compound, symmetry, case, experimental value, method, remark, result
B1 AlP, -, -, "AlP (zincblende, F-43m): band gap = 2.4 eV (indirect)", RPBE, -, computed bandgap energy 0.00 eV
TiMo2SiC4, "P3m1, trigonal", "P3m1 ordered phase, 40% dissimilar pairs", -, r²SCAN, -, lattice parameter a 3.196 Å; unit-cell edge length c 11.08 Å; ρ_calc 5.353 g/cc; mean distance to the closest neighbouring atom 1.959 Å
cadmoselite (CdSe), -, -, "C44 = 13.2 GPa, Poisson's ratio = 0.37, longitudinal speed of sound = 3.68 km/s (polycrystal, 295 K, ultrasonic pulse-echo), transverse speed of sound = 1.59 km/s, Debye temperature = 181 K", PET-OMAD-S (machine-learned potential), -, elastic stiffness c44 12.45 GPa; ν_H 0.373; longitudinal wave velocity of the polycrystalline aggregate 3.528 km/s; isotropic aggregate V_S 1.587 km/s; elastic Debye temperature θ_D 175.1 K
ZrNCl, -, isolated sheet, -, PBE0@PBE, -, computed bandgap energy 3.82 eV
hafnium vanadium oxide HfVO4, "Pmn2_1, orthorhombic", -, -, LDA, doubtful, V/N 11.9 Å³/atom
CuAlSSe, R3m, -, -, PBE, without LO-TO splitting, highest optical phonon frequency at Γ 504 cm-1
tungsten telluride WTe2, -, "isolated sheet, strained +2% along both in-plane axes", -, PBEsol, -, mean distance to the closest neighbouring atom 2.725 Å; distance between the outermost atomic planes 3.571 Å; minimum distance from Te to its nearest neighbors 2.725 Å; distance from tellurium to the furthest atom in its first coordination sphere 2.725 Å
Cs2Ag4Cl4IBr, Pm, -0.8% uniaxial strain along [001], -, PBE+D3(BJ), -, computed bandgap energy 2.34 eV
tetragonal TlS, I4/mcm, at 2 GPa, -, r²SCAN, -, (V − V_0)/V_0 -5.782 %
Pt4GeSi, "Pmc2_1, orthorhombic", -, -, SevenNet-l3i5 (machine-learned potential), -, bulk elastic modulus 165 GPa
fergusonite YNbO4, "C2/c, monoclinic", -, -, PBE, -, E_f -3.21 eV atom⁻¹
GeSiS4, "P-4m2, tetragonal", -, -, PBE+D3(BJ), -, static dielectric constant 8.6
scandium aluminum nitride Sc5AlN6, "P-6m2, hexagonal", -, -, rSCAN, -, computed minimum vertical band gap 1.869 eV
gallium aluminum oxide GaAlO3, "R3c, rhombohedral", (0001) plane strained biaxially by +1%, -, LDA, doubtful, E(ε) − E(0) 2.761 meV atom⁻¹
rhombohedral Sb2Se3, "R-3m, rhombohedral", -, -, SevenNet-0+D3(BJ) (machine-learned potential), -, elastic stiffness c44 16.28 GPa; ν_H 0.356
Sc3SnC, Pm-3m, -, a = 4.516 Å (cubic antiperovskite), PBEsol, -, lattice parameter a 4.484 Å; ρ_calc 4.891 g/cc; mean distance to the closest neighbouring atom 2.428 Å
cubic perovskite RbCdF3, -, -, -, SCAN, doubtful, direction-averaged hole mass m_h (harmonic mean) 0.918 m_0
PbZnSSe, "P3m1, trigonal", -, -, r²SCAN, doubtful, direction-averaged hole mass m_h (harmonic mean) 0.611 m_0
Ta2W2GeSi7, "Imm2, orthorhombic", -, -, AM05, -, density of states within about 0.4 eV of the Fermi energy 0.251 states/eV per atom
intermetallic Li2AgSn, "Fm-3m, cubic", -, -, LDA, -, E_f -0.36 eV atom⁻¹
Be2Ge, Fm-3m, +2.25% biaxial strain in the (110) plane, -, r²SCAN, -, V/N 13.3 Å³/atom
Ti3VB4, Pm, -, -, PET-MAD-S 1.6 (machine-learned potential), -, bulk elastic modulus 181 GPa
intermetallic Na2MgCd, "P6_3/mmc, hexagonal", "under uniaxial strain of +4.5% in the [1-100] direction, other dimensions fixed", -, LDA, -, mean distance to the closest neighbouring atom 3.040 Å; minimum distance from Cd to its nearest neighbors 2.933 Å; distance from cadmium to the furthest atom in its first coordination sphere 3.469 Å
YBaCuFeO5, "P4mm, tetragonal", "under uniaxial strain of +3% in the [001] direction, other dimensions fixed", -, LDA, -, DOS spin polarization near E_F -23.35 %; largest atomic spin magnetic moment 3.253 Bohr magnetons; E(ε) − E(0) 3.392 meV atom⁻¹; applied uniaxial stress (σ > 0 for tension) 3.378 GPa